Sc3PdGa2AlGe2 [Amm2]
functional: r2SCAN
V/N: 17.4 A^3/atom

intermetallic RhCu<sub>5</sub>Au<sub>4</sub> [#123]
functional: r2SCAN
V/N: 14.2 A^3/atom

cesium lithium rhenium bromide CsLiReBr<sub>6</sub> [#163]
functional: r²SCAN+rVV10
V/N: 35.3 A^3/atom

Na<sub>2</sub>CoV<sub>2</sub>O<sub>4</sub>F<sub>6</sub>·2H<sub>2</sub>O [#14]
functional: r²SCAN+U
V/N: 10.5 A^3/atom

AuCu<sub>2</sub>GeS<sub>4</sub> [#121]
functional: r2SCAN
V/N: 19.1 A^3/atom

anti-ThCr2Si2-type Ce2BiO2
functional: r2SCAN
V/N: 21.9 A^3/atom
measured: volume = 22.35 Å³/atom (diffraction)

CrSbTe [#198]
functional: r2SCAN
V/N: 24.8 A^3/atom

intermetallic Ag<sub>2</sub>Au<sub>6</sub>Sn [#12]
functional: r2SCAN
V/N: 18.3 A^3/atom

Cl<sub>4</sub>F<sub>2</sub>Rb<sub>2</sub>Ti [#12]
functional: r²SCAN+rVV10
V/N: 24.5 A^3/atom

lithium copper zirconium telluride LiCuZrTe<sub>3</sub> [#12]
functional: r²SCAN+rVV10
V/N: 26.1 A^3/atom

molybdenum nickel phosphide Mo<sub>2</sub>Ni<sub>3</sub>P [#194]
functional: r2SCAN
V/N: 11.8 A^3/atom

calcium nickel plutonium nitride CaNiPu<sub>2</sub>N<sub>4</sub> [#63]
functional: r2SCAN
V/N: 14.0 A^3/atom

scandium vanadium zinc carbide Sc<sub>4</sub>V<sub>2</sub>Zn<sub>3</sub>C<sub>3</sub> [#15]
functional: r2SCAN
V/N: 14.8 A^3/atom

monoclinic C10H8AgN3O2 [P2/c, No. 13]
functional: r²SCAN+rVV10
V/N: 9.8 A^3/atom
measured: volume = 10.35 Å³/atom (220 K, diffraction)

L21 Mn<sub>2</sub>SiTi
functional: r2SCAN
V/N: 11.9 A^3/atom

KLiPuSe3 [Cmcm]
functional: r²SCAN+rVV10
V/N: 26.6 A^3/atom

intermetallic CaLa<sub>3</sub>Al<sub>8</sub> [#160]
functional: r2SCAN
V/N: 22.1 A^3/atom

C<sub>7</sub>H<sub>8</sub>ClNOZn [#19]
functional: r²SCAN+rVV10
V/N: 10.5 A^3/atom

yttrium osmium hydride YOsH<sub>5</sub> [#63]
functional: r2SCAN
V/N: 8.7 A^3/atom

PbFeF5 [C2/c]
functional: r²SCAN+U
V/N: 16.0 A^3/atom

strontium promethium protactinium sulfide Sr<sub>2</sub>PmPaS<sub>6</sub> [#14]
functional: r²SCAN+rVV10
V/N: 26.5 A^3/atom

Sr2IrZn3 [Fmmm]
functional: r2SCAN
V/N: 24.0 A^3/atom

cesium potassium gold arsenide Cs<sub>3</sub>K<sub>2</sub>AuAs<sub>2</sub> [#166]
functional: r²SCAN+rVV10
V/N: 35.4 A^3/atom

intermetallic ZnInGa<sub>6</sub> [#25]
functional: r2SCAN
V/N: 20.8 A^3/atom

AsGaO<sub>6</sub>Yb<sub>2</sub> [#12]
functional: r2SCAN
V/N: 11.1 A^3/atom

CsRb5Br6 [C2/m]
functional: r²SCAN+rVV10
V/N: 41.3 A^3/atom

sodium calcium plutonium chloride NaCaPuCl<sub>6</sub> [#163]
functional: r²SCAN+rVV10
V/N: 27.9 A^3/atom

CN<sub>2</sub>O<sub>2</sub>Tm<sub>2</sub> [#164]
functional: r2SCAN
V/N: 13.2 A^3/atom

CaCoZn3 [Cmcm]
functional: r2SCAN
V/N: 16.9 A^3/atom

copper chromium oxide Cu<sub>3</sub>Cr<sub>2</sub>O<sub>8</sub> [#2]
functional: r²SCAN+U
V/N: 11.8 A^3/atom

Rb4IBr2Cl [Imma]
functional: r²SCAN+rVV10
V/N: 41.1 A^3/atom

intermetallic YIn [#63]
functional: r2SCAN
V/N: 28.3 A^3/atom
measured: YIn (Pm-3m): volume = 27.65 Å³/atom (diffraction)